When cubic Ag1 Pt1 W6 [Pm-3] (using the Nb<sub>6</sub>PtAg cell parameters) is calculated with optB88-vdW, the density of states within about 0.2 eV of the Fermi energy is 1.022 states/eV per atom.
We ran PBEsol on tetragonal Ca1 Mg2 Pt3 [P4/mmm] and found that its density of states within about 0.2 eV of the Fermi energy is 0.297 states/eV per atom, its isotropic shear modulus μ (Hill approximation) is 51.33 GPa, its E<sub>Hill</sub> is 134.4 GPa, its c<sub>11</sub> is 167.3 GPa, its c<sub>12</sub> is 77.71 GPa and its c<sub>13</sub> is 98.46 GPa.
We ran LDA on HfRuFeAl [F-43m] and found that its density of states within about 0.2 eV of the Fermi energy is 1.048 states/eV per atom, its ⟨v<sub>F</sub>⟩ is 2.462 10⁵ m/s, its spin polarization near the Fermi level is -49.52 % and its maximum local spin moment is 0.626 μB.
When Mo2S2SeTe [P3m1] is calculated with optB88-vdW, the density of states within about 0.2 eV of the Fermi energy is 0.392 states/eV per atom.
When D019 Fe<sub>3</sub>Sn [P6<sub>3</sub>/mmc] is calculated with PBEsol, the density of states within about 0.2 eV of the Fermi energy is 0.643 states/eV per atom, the spin polarization near the Fermi level is -8.10 % and the maximum local spin moment is 2.240 μB. Experiment gives Fe3Sn (P63/mmc) an ordered moment of 2.27 μB (single crystal, for Fe, 2 K, SQUID saturation magnetisation per Fe).
When Ta7Mo [Cmmm] is calculated with rev-vdW-DF2, the density of states within about 0.2 eV of the Fermi energy is 1.194 states/eV per atom.
When antiperovskite Mn4N [Pm-3m] (+1% uniaxial strain along [001]) is calculated with r2SCAN+SOC, the density of states within about 0.2 eV of the Fermi energy is 0.853 states/eV per atom, the maximum local spin moment is 3.895 μB and the largest absolute orbital contribution to an atom's magnetic moment is 0.003 μB. Measurements on unstrained Mn4N (Pm-3m) find an ordered moment of 0.9 μB (for Mn, face-centre Mn site, antiparallel to corner Mn).
When BaZn2Si2 [P-3m1] is calculated with LDA, the density of states within about 0.2 eV of the Fermi energy is 0.571 states/eV per atom.
When cubic Ru1 Ta2 W1 [Fm-3m] is calculated with rSCAN (remark: doubtful), the density of states within about 0.2 eV of the Fermi energy is 0.377 states/eV per atom and the ⟨v<sub>F</sub>⟩ is 3.256 10⁵ m/s.
We ran MS-PBEl on CaRuNiGa2 [I-4m2] and found that its density of states within about 0.2 eV of the Fermi energy is 0.280 states/eV per atom.
We ran r2SCAN+SOC on hexagonal In1 Pt5 [P-62m] (ε<sub>biax</sub> = -0.8% in the (0001) plane) and found that its density of states within about 0.2 eV of the Fermi energy is 0.870 states/eV per atom, its energy difference ΔE with respect to the unstrained lattice is 1.891 meV per atom and its ⟨σ<sub>∥</sub>⟩ (tension positive) is -2.436 GPa.
We ran LDA+SOC on tetragonal In5 La1 Ru1 [P4/mmm] and found that its density of states within about 0.2 eV of the Fermi energy is 0.442 states/eV per atom.
When cubic Fe5 Hf1 [F-43m] (P = 5 GPa) is calculated with optPBE-vdW, the density of states within about 0.2 eV of the Fermi energy is 0.898 states/eV per atom, the spin polarization near the Fermi level is -24.23 % and the maximum local spin moment is 2.766 μB.
We ran vdW-DF2 on trigonal Al3 As2 In1 N2 [P3m1] (ε<sub>biax</sub> = -1% in the (11-20) plane) and found that its density of states within about 0.2 eV of the Fermi energy is 0.078 states/eV per atom, its energy difference ΔE with respect to the unstrained lattice is 1.659 meV per atom and its ⟨σ<sub>∥</sub>⟩ (tension positive) is -1.433 GPa.
We ran AM05 on orthorhombic In3 Sb1 Se2 [Immm] (P = 0.5 GPa) and found that its density of states within about 0.2 eV of the Fermi energy is 0.298 states/eV per atom.
We ran TPSS on orthorhombic Au1 In1 Ni1 Pd1 [Pmmm] and found that its density of states within about 0.2 eV of the Fermi energy is 0.269 states/eV per atom and its ⟨v<sub>F</sub>⟩ is 4.290 10⁵ m/s.
We ran LAK on hexagonal Au1 Cu3 [P6<sub>3</sub>/mmc] and found that its density of states within about 0.2 eV of the Fermi energy is 0.311 states/eV per atom.
We ran rev-vdW-DF2 on orthorhombic Ag1 Cu4 Li5 [Cmmm] and found that its density of states within about 0.2 eV of the Fermi energy is 0.319 states/eV per atom.
We ran PBEsol on cubic Al1 Mn1 Ru1 W1 [F-43m] and found that its density of states within about 0.2 eV of the Fermi energy is 0.292 states/eV per atom, its ⟨v<sub>F</sub>⟩ is 2.851 10⁵ m/s, its isotropic shear modulus μ (Hill approximation) is 133.9 GPa, its E<sub>Hill</sub> is 345.2 GPa, its c<sub>11</sub> is 452.3 GPa and its c<sub>12</sub> is 182.5 GPa.
When monoclinic Bi2 In2 Pb1 [C2/m] is calculated with r²SCAN (remark: doubtful), the density of states within about 0.2 eV of the Fermi energy is 0.369 states/eV per atom.
When monoclinic nickel monosilicide (NiSi) [C2/m] is calculated with PBEsol, the density of states within about 0.2 eV of the Fermi energy is 0.401 states/eV per atom, the ⟨v<sub>F</sub>⟩ is 7.679 10⁵ m/s, the direction-averaged ω<sub>p</sub> is 7.343 eV and the bulk resistivity × MFP, directional mean is 7.416 10⁻¹⁶ Ω m². As measured, NiSi (Pnma) has a plasma energy of 3.8 eV (Drude fit to optical constants).
We ran r²SCAN on tetragonal Cu1 Ge2 Pd1 Sc1 [I-4m2] (ε<sub>biax</sub> = -1.2% in the (001) plane) and found that its density of states within about 0.2 eV of the Fermi energy is 0.342 states/eV per atom, its energy difference ΔE with respect to the unstrained lattice is 2.302 meV per atom and its ⟨σ<sub>∥</sub>⟩ (tension positive) is -1.931 GPa.
When cubic Cu1 Mg1 Ti1 Zn1 [F-43m] (ε<sub>biax</sub> = +3% in the (110) plane) is calculated with AM05, the density of states within about 0.2 eV of the Fermi energy is 0.553 states/eV per atom, the ⟨v<sub>F</sub>⟩ is 4.015 10⁵ m/s, the energy difference ΔE with respect to the unstrained lattice is 16.76 meV per atom and the ⟨σ<sub>∥</sub>⟩ (tension positive) is 5.710 GPa.
When orthorhombic Mo1 N2 Ta1 [Pmn2<sub>1</sub>] is calculated with PBEsol, the density of states within about 0.2 eV of the Fermi energy is 0.521 states/eV per atom, the isotropic shear modulus μ (Hill approximation) is 45.97 GPa, the E<sub>Hill</sub> is 130.2 GPa, the VRH Poisson's ratio is 0.416, the polycrystalline P-wave velocity is 5.556 km/s and the isotropic aggregate V<sub>S</sub> is 2.106 km/s.